Simulation summary

At the HSE06+D3(BJ) level, orthorhombic ordered ZnBr0.5Cl1.5 (Fmm2) shows a V/N of 24.9 Å^3/atom.
According to PET-OMAD-S (machine-learned potential), trigonal ordered ZnS0.25Se0.75 (P3m1) has a V/N of 21.6 Å^3/atom.
At the r2SCAN+rVV10 level, tetragonal At2 Cs2 K2 O1 (I4/mmm) shows a V/N of 40.7 Å^3/atom.
According to PET-OMAD-S (machine-learned potential), tetragonal ordered TiPtSi0.5Ge0.5 (P-4m2) has a V/N of 16.9 Å^3/atom.
At the DFT (PBEsol) level, tetragonal Mg-Sc-Ag compound MgSc3Ag2 (P4/mmm) shows a V/N of 20.4 Å^3/atom.
At the AM05 level, cubic ordered Zr0.75Ti0.25O2 (P-43m) ((001) in-plane biaxial strain of -1.6%) shows a V/N of 10.6 Å^3/atom.
According to r2SCAN+SOC, MoPt8 (I4/mmm) has a V/N of 15.2 Å^3/atom.
According to PET-OMAD-S (machine-learned potential), orthorhombic Ge3 Hf1 O8 (Cmmm) has a V/N of 10.2 Å^3/atom.
According to HSE06 hybrid DFT, orthorhombic LaPdGa2Si (lanthanum palladium gallium silicide) (Imm2) has a V/N of 19.0 Å^3/atom.
At the DFT (PBEsol) level, Cu3Al (Imm2) shows a V/N of 12.0 Å^3/atom.
According to r2SCAN meta-GGA, Rh2CuAl9 (P-3m1) has a V/N of 14.4 Å^3/atom.
According to GAM, IrN2 (P21/c) (-1.5% uniaxial strain along [100]) has a V/N of 9.3 Å^3/atom.
According to r2SCAN meta-GGA, tetragonal Hf-V-Ga compound HfVGa (P4/nmm) has a V/N of 16.7 Å^3/atom.
According to AM05+SOC, cubic Nb-Ru-Cu compound NbRu2Cu (Fm-3m) has a V/N of 13.9 Å^3/atom.
According to DFT (PBEsol), tetragonal Ru6ZnSi (ruthenium zinc silicide) (P4/mmm) has a V/N of 13.2 Å^3/atom.
According to optB88-vdW, monoclinic Pt1 S2 Sn1 Te2 (P2/m) (under uniaxial strain of -1.2% in the [100] direction) has a V/N of 26.3 Å^3/atom.
At the HSE03 level, Ti2CGe MAX phase ((10-10) in-plane biaxial strain of +0.5%) shows a V/N of 13.2 Å^3/atom.
At the DFT (PBEsol) level, CaRhPtO6 (P312) shows a V/N of 12.6 Å^3/atom.
At the vdW-DF2 level, rhombohedral LaNi2Ge (lanthanum nickel germanide) (R-3m) shows a V/N of 19.8 Å^3/atom.
At the DFT (PBEsol) level, triclinic Ag2 B1 Ga1 S1 Se3 (P1) shows a V/N of 20.4 Å^3/atom.
At the MS1 level, tetragonal Cu4 O1 S3 (I-42m) shows a V/N of 16.0 Å^3/atom.
At the r2SCAN meta-GGA level, MgZr3 (I4/mmm) (-1.5% biaxial strain in the (001) plane) shows a V/N of 22.1 Å^3/atom.
At the DFT (PBEsol) level, BaYAgSe3 (Cmcm) shows a V/N of 25.9 Å^3/atom. In the lab, BaYAgSe3 (Cmcm) shows a volume of 26.36 Å³/atom (diffraction).
According to SevenNet-l3i5 (machine-learned potential), Zr2N2O (I4/mmm) (-0.8% biaxial strain in the (001) plane) has a V/N of 18.2 Å^3/atom.